| Compound | Symmetry | System | Functional | Volume [Å3/atom] | experimental value |
|---|---|---|---|---|---|
| rock-salt yttrium nitride | Fm-3m | - | LAK | 15.0 | volume 14.50 Å³/atom (diffraction) |
| ZnGa2Se4 | Ama2 | -0.5% biaxial strain in the (001) plane | DFT-PBEsol | 23.4 | - |